3R-zirconium dichloride (R3m) by the RPA on formation and cohesion (on PBEsol's orbitals) (remark: from hcp Zr) → RPA-calculated E_form -1.84 eV/atom; vs experiment: ZrCl2 (phase not stated): formation enthalpy = -502 kJ/mol (298.15 K)
Fe3V3O10 (P1) by r2SCAN+U → net magnetic moment μ 0.00 Bohr magnetons per atom
vacancy-ordered double perovskite cesium tellurium bromide, gap: HSE06 by the Bethe-Salpeter equation (on r2SCAN's bands, from HSE06's gap) → E_opt (lowest bright exciton, band gap from HSE06) 2.35 eV
In2CrF4 (C2/m) by r2SCAN+U → largest local moment 3.00 μ_B
Ac4O5Te (I-4) by r2SCAN meta-GGA → average volume per atom 22.2 Å^3/atom
Cs4ZnAs2 (R-3m) by r2SCAN meta-GGA → mass density 3.86 g/cm^3, energy relative to the most stable decomposition products -110 meV atom⁻¹, energy of cohesion 2.01 eV/atom
MgNiGeO4 (Imma) by r2SCAN meta-GGA → mass density 5.08 g/cm^3, energy relative to the most stable decomposition products 65 meV atom⁻¹, energy of cohesion 5.07 eV/atom
Ta4C2PCl (R-3m) by r2SCAN+rVV10 → average volume per atom 14.3 Å^3/atom
SbPO2F4 (C2) by r2SCAN+D4 → average volume per atom 15.2 Å^3/atom
NH4Br3 (Cm) by r2SCAN+rVV10 → net magnetic moment μ 0.00 Bohr magnetons per atom
RbTl2TaS4 (I-42m) by r2SCAN meta-GGA → mass density 5.52 g/cm^3, energy relative to the most stable decomposition products 9 meV atom⁻¹, energy of cohesion 4.12 eV/atom
Zn2HfSe4 (Cccm) by r2SCAN+rVV10 → mass density 7.05 g/cm^3, energy relative to the most stable decomposition products 299 meV atom⁻¹, energy of cohesion 3.82 eV/atom
ferric oxide (C2/c) by HSE06+D3 → average volume per atom 10.8 Å^3/atom; vs experiment: Fe2O3 (R-3c): volume = 10.06 Å³/atom (diffraction)
LiScS2 (Cm), no spin by r2SCAN meta-GGA → average volume per atom 17.9 Å^3/atom
BeSe2O5 (C2) by r2SCAN+rVV10 → net magnetic moment μ 0.00 Bohr magnetons per atom
β-silver gallium oxide by r2SCAN meta-GGA → net magnetic moment μ 0.00 Bohr magnetons per atom
TmScPt4Sn2 (P4/mmm) by GGA-PBE → mass density 13.61 g/cm^3, electronic DOS g(EF) 0.49 per eV per atom
Ba3TiRe2O9 (Amm2) by r2SCAN+U → computed band gap 0.37 eV
CuMn2Se3 (Cmc2_1) by r2SCAN+rVV10 → largest local moment 4.17 μ_B, volume magnetization μ0M 0.76 T, magnitude of the spin polarization at the Fermi level 100 %, FM stabilisation energy against the most favourable competing order 22 meV per magnetic atom
PdReCl6 (P-1) by r2SCAN+rVV10 → average volume per atom 22.4 Å^3/atom
NiAlSi (F-43m) by r2SCAN meta-GGA → mass density 4.59 g/cm^3, energy relative to the most stable decomposition products -10 meV atom⁻¹, energy of cohesion 4.83 eV/atom, electronic DOS g(EF) 0.33 per eV per atom
cubic zirconium(IV) nitride by r2SCAN meta-GGA → mass density 7.03 g/cm^3, energy of cohesion 6.92 eV/atom; vs experiment: density = 7.15 g/cm³ (cubic (c-Zr3N4))
TaBrCl4 (Pmmn) by r2SCAN+rVV10 → magnitude of the lattice energy 60.6 kJ mol⁻¹
ScB2C2 (Pbam) by r2SCAN meta-GGA → net magnetic moment μ 0.00 Bohr magnetons per atom
Mg3Al4Si3N10 (P1) by r2SCAN meta-GGA → E_f -1.44 eV/atom
Ta2TeSe3 (P6_3mc) by vdW-DF-cx → average volume per atom 22.4 Å^3/atom
Hg3Te2At2 (I2_12_12_1) by r2SCAN+rVV10 → mass density 8.25 g/cm^3, energy relative to the most stable decomposition products -35 meV atom⁻¹
SrCoO2F (Pmmm) by r2SCAN+U → E_f -2.37 eV/atom
Na2ZnS2 (P-42m) by HSE06 hybrid DFT → computed band gap 3.19 eV
LaOsO4 (P2/c) by r2SCAN meta-GGA → net magnetic moment μ 0.00 Bohr magnetons per atom
KTlBr2 (P4/mmm) by r2SCAN meta-GGA → E_f -1.48 eV/atom
niobium dinitride (I4/mcm) by r2SCAN meta-GGA → average volume per atom 9.1 Å^3/atom